Experiment gives unstrained TiSO5 (Pnma) a volume of 12.95 Å³/atom (298 K, diffraction). DFT (PBEsol) gives TiSO5 (Pnma) (+2% uniaxial strain along [010]) a V/N of 13.9 Å³ per atom.
MACE-MPA-0+D3(BJ) (machine-learned potential) gives BiGa₂N₃ (P3m1, trigonal) a V/N of 13.8 Å³ per atom.
DFT (PBE) predicts that TlAg₂PS₄ (I4̄2m, tetragonal) has a V/N of 23.5 Å³ per atom.
DFT (PBEsol) predicts that Ba₂SnTiO₆ (Amm2, orthorhombic) (+1% uniaxial strain along [001]) has a V/N of 13.5 Å³ per atom.
In experiments on HgSe (F-43m), the volume is 28.15 Å³/atom (diffraction). PBE+U gives tiemannite (HgSe) a V/N of 30.8 Å³ per atom.
When unstrained FeAlF5 (Immm) is measured, the volume is 11.71 Å³/atom (diffraction). PET-OMat-S (machine-learned potential) predicts that FeAlF₅ (Immm, orthorhombic) (+1.5% uniaxial strain along [010]) has a V/N of 12.5 Å³ per atom.
Experiment gives unstrained CoSi2 (Fm-3m) a volume of 12.87 Å³/atom (diffraction). GFN1-xTB (tight binding) gives CaF2-type CoSi₂ (-1.5% uniaxial strain along [110]) a V/N of 13.6 Å³ per atom.
DFT (PBE) gives MoSi3C4 (Cm) (-3% uniaxial strain along [001]) a V/N of 11.0 Å³ per atom.
Experimentally, CsHgCl3 (Pm-3m) has a volume of 32.20 Å³/atom (diffraction). PBE+D3 gives cubic CsHgCl₃ (Pm3̄m, cubic) a V/N of 30.9 Å³ per atom.
PET-OMat-S (machine-learned potential) predicts that CoAgAl (P3m1, trigonal) has a V/N of 14.5 Å³ per atom.
rev-vdW-DF2 gives ordered Sn₀.₅Ge₀.₅O (P4/nmm, tetragonal) a V/N of 16.0 Å³ per atom.
r2SCAN meta-GGA gives wurtzite GaSb a V/N of 28.8 Å³ per atom.
PET-MAD-S 1.6 (machine-learned potential) gives Na₂TlAlCl₆ (P4/mmm, tetragonal) a V/N of 30.1 Å³ per atom.
PBE+D3(BJ) gives WSSe (P3̄m1, trigonal) a V/N of 18.9 Å³ per atom.
PET-OMat-S (machine-learned potential) gives AuCuIn2 (P-3m1) a V/N of 21.3 Å³ per atom.
rigid-ion Morse (force field) gives Sc₂ZnGeO₆ (P6̄m2, hexagonal) a V/N of 11.5 Å³ per atom.
DFT (PBE) predicts that ordered KI₀.₅Br₀.₅ (P4/mmm, tetragonal) has a V/N of 36.7 Å³ per atom.
DFT (PBEsol) predicts that CrTiN₂ (P4/mmm, tetragonal) has a V/N of 8.9 Å³ per atom.
PBE+U gives Mg₂FeIrO₆ (P2₁/c, monoclinic) a V/N of 10.3 Å³ per atom.
SevenNet-l3i5 (machine-learned potential) predicts that FeNi₂O₄ (Fd3̄m, cubic) has a V/N of 10.4 Å³ per atom.
DFT (PBE) predicts that GeSi₂N₄ (P2₁/m, monoclinic) (+1% uniaxial strain along [001]) has a V/N of 11.3 Å³ per atom.
r2SCAN+D3(BJ)-ATM gives Ca₃Ag₃PAs₂ (P6̄, hexagonal) (+1.2% biaxial strain in the (0001) plane) a V/N of 20.9 Å³ per atom.
PET-MAD-S 1.6 (machine-learned potential) predicts that Rb₂Zn₃GeAs₄ (C222, orthorhombic) (+1% biaxial strain in the (001) plane) has a V/N of 25.1 Å³ per atom.
DFT (PBEsol) gives W₂O₃S₃ (Cmm2, orthorhombic) (at 4 GPa) a V/N of 19.4 Å³ per atom.
r2SCAN meta-GGA predicts that WMoGeSi3 (Amm2) has a V/N of 13.8 Å³ per atom.
DFT (PBE) gives ErZr₂NbNi₈ (R3m, rhombohedral) a V/N of 14.0 Å³ per atom.
SevenNet-l3i5 (machine-learned potential) predicts that HfWN₂ (P6̄m2, hexagonal) (+2% biaxial strain in the (10-10) plane) has a V/N of 11.5 Å³ per atom.
PBE+D3(BJ) gives NbWMo₂S₈ (Pmm2, orthorhombic) (at 1.5 GPa) a V/N of 17.1 Å³ per atom.
vdW-DF-C09 predicts that ordered PtSe₁.₅Te₀.₅ (P3m1, trigonal) has a V/N of 21.8 Å³ per atom.
DFT (PBE) gives PbGe₃S₂Se₂ (Imm2, orthorhombic) a V/N of 24.0 Å³ per atom.
Measurements on BaMgTe2O7 (Ama2) find a volume of 14.04 Å³/atom (296 K, diffraction). SevenNet-0+D3(BJ) (machine-learned potential) gives BaMgTe₂O₇ (Ama2, orthorhombic) a V/N of 14.3 Å³ per atom.
DFT (PBEsol) predicts that Ti₄PdNi₃Si₄ (Pm, monoclinic) has a V/N of 13.2 Å³ per atom.